Calculated properties

Y2ScAs2 (P4/mbm) by r2SCAN → mean spins with what they induce (Sc) 0.75 μB
Zn2MnO3 (Cc) by r2SCAN+U → field gradient Vzz (Mn) 0.66 ×10²¹ V/m², field gradient's asymmetry (Mn) 0.64, quadrupole coupling size (Mn) 5.30 MHz, highest NQR line (Mn) 1.49 MHz
La6Bi3Te2Se (C2/m) by r2SCAN+rVV10 → electrons per atom (filled shells, La 5d) 2.1, electrons per atom (filled shells, La 4f) 0.2, band centre from the Fermi level (filled shells, La 4f) -1.92 eV, electrons per atom (filled shells, Bi 6s) 1.6, band centre from the Fermi level (filled shells, Bi 6s) -10.84 eV, electrons per atom (filled shells, Bi 6p) 3.7
EuMgCdP2 (P3m1) by r2SCAN → site moments (Eu) 6.83 μB
NbNi2B4 (Immm) by r2SCAN → elastic constant (C44) 103 GPa, elastic constant (C55) 94.9 GPa, elastic constant (C66) 161 GPa
TlCa2ScBr8 (P2/m) by r2SCAN+rVV10 → nearest neighbours (Sc–Br) 2.62 Å, nearest neighbours (Ca–Br) 2.84 Å, nearest neighbours (Tl–Br) 3.10 Å
Ca2Zn6Al (P-3m1) by r2SCAN → volume 18 Å³/atom
Cu3ZrTe4 (P-43m) by r2SCAN+rVV10 → volume 26 Å³/atom
BaAl2Te4 (I422) by r2SCAN+rVV10 → bulk over shear modulus 1.60, longitudinal sound speed 3.23 km/s, transverse sound speed 1.89 km/s, mean sound speed 2.10 km/s, Debye temperature 191 K, minimum lattice thermal conductivity 0.36 W/(m K)
LaScPd2Si2 (P-3m1) by r2SCAN → quadrupole coupling size (Sc) 11.1 MHz, highest NQR line (Sc) 2.37 MHz, field gradient Vzz (Pd) 9.55 ×10²¹ V/m², field gradient's asymmetry (Pd) 0.00, quadrupole coupling size (Pd) 152 MHz, highest NQR line (Pd) 45.7 MHz
Au6SiBi2 (Fm-3m) by r2SCAN → reflectance (450 nm) 62 %, reflectance (550 nm) 69 %, reflectance (633 nm) 68 %, reflectance (650 nm) 67 %
Ca2Ni2Ga3 (C2/m) by r2SCAN → plasma frequency 3.99 eV, rms Fermi velocity 5.42 ×10⁵ m/s, resistivity times mean free path 18.1 ×10⁻¹⁶ Ω m², lowest plasma frequency 3.19 eV, highest plasma frequency 4.63 eV, resistivity times mean free path along best axis 15.2 ×10⁻¹⁶ Ω m²
LaAuGe (P63/mmc) by r2SCAN → volume 24 Å³/atom; vs lab value: LaAuGe (P63mc): volume = 23.45 Å³/atom (diffraction)
MgS (P63/m) by HSE06 → calculated least direct gap 4.69 eV, calculated band gap with spin-orbit coupling 4.67 eV
Hf3RhN (Cmcm) by r2SCAN → states at the Fermi level 0.43 per eV per atom
FePd2Pt (P21/m) by r2SCAN → nearest neighbours (Fe–Pt) 2.59 Å, nearest neighbours (Fe–Pd) 2.64 Å, nearest neighbours (Pd–Pd) 2.68 Å